DFT results

crystal  symmetry  system  measured  method  volume [Å³ per atom]
ordered Hg₀.₅Zn₀.₅S  No. 186  P3m1 order with 50% unlike pairs  -  PET-OMat-S (machine-learned potential)  23
Li2CuO2  Imm2  -  Li2CuO2 (Immm): volume 9.62 Å³/atom (diffraction)  SevenNet-0 (machine-learned potential)  11
Pd-Ni compound PdNi  No. 59  spins ferromagnetic  -  GGA-PBE  13
CuGaW₂O₈ (copper gallium tungsten oxide)  No. 3  -1.2% uniaxial strain along [001]  -  r²SCAN  11
InGa₂As₂Sb  No. 156  -1.2% uniaxial strain along [1-100]  -  PBE+D3(BJ)  27
YMn₃Ta₃Ge₆ (yttrium manganese tantalum germanide)  No. 183  -  -  GGA-PBEsol  16
tetragonal Pt₂Si  -  +1.2% uniaxial strain along [100]  unstrained Pt2Si (I4/mmm): volume 15.49 Å³/atom (diffraction)  GGA-PBEsol  15
ordered Sn₀.₂₅Si₀.₂₅Ge₀.₅  No. 42  -  -  GGA-PBEsol  26